Compound	Space group	Case	Functional	Remark	Result	expt.
BSb	F-43m	-	GGA-PBEsol	-	⟨ε∞⟩ 11.31; mean long-wavelength refractive index 3.363; optical birefringence (extraordinary minus ordinary) 0.000	-
α-quartz silica	P3221	-	DFT-LDA	-	⟨ε∞⟩ 2.455	electronic permittivity 2.4 (α-quartz)
Cd3ZnS3Se	R3m	-	GGA-PBEsol	doubtful	⟨ε∞⟩ 6.740	-
orthorhombic CsCu2Br3	Cmcm	at p = 2 GPa	GGA-PBEsol	-	⟨ε∞⟩ 4.481; mean long-wavelength refractive index 2.117; frequency of the lowest Γ-point optical mode (negative values denote imaginary frequencies) 19.62 cm⁻¹	-
rhombohedral BaTiO3	R3m	+3% biaxial strain in the (0001) plane	DFT-LDA	-	⟨ε∞⟩ 5.264; mean long-wavelength refractive index 2.294; optical birefringence (extraordinary minus ordinary) -0.204	unstrained BaTiO3 (P4mm): electronic permittivity 5.76 (approximate, square of visible refractive index 2.4), size of the birefringence 0.064 (single crystal, at 600 nm); unstrained BaTiO3 (phase not stated): refractive index 2.42 (at 632.8 nm, above the Curie temperature)
tetragonal hafnium germanate	P-4m2	-	GGA-PBE	doubtful	⟨ε∞⟩ 5.879; mean long-wavelength refractive index 2.425	-
hexagonal Mg3ZnSe4	P-6m2	-	GGA-PBEsol	doubtful	⟨ε∞⟩ 6.285	-
trigonal ZnSnPbCl6	P312	same cell size and shape as CdSnPbCl6	GGA-PBEsol	doubtful	⟨ε∞⟩ 4.817; mean long-wavelength refractive index 2.195	-
rhombohedral ScGaN2	R-3m	-	GGA-PBE	-	⟨ε∞⟩ 8.843	-
trigonal GaAlN2	P3m1	+1.5% equibiaxial strain in (0001)	r²SCAN	-	⟨ε∞⟩ 4.827; mean long-wavelength refractive index 2.197; optical birefringence (extraordinary minus ordinary) 0.016	Al0.5Ga0.5N (alloy, P63mc): electronic permittivity 4.4 (film, in the basal plane, infrared ellipsometry)
cubic Al3BN4	P-43m	+3.6% equibiaxial strain in (001)	GGA-PBE	-	⟨ε∞⟩ 4.938; mean long-wavelength refractive index 2.222; optical birefringence (extraordinary minus ordinary) 0.003	-
trigonal Cu2InGaO4	P-3m1	-	GGA-PBE	doubtful	⟨ε∞⟩ 5.637; mean long-wavelength refractive index 2.374	-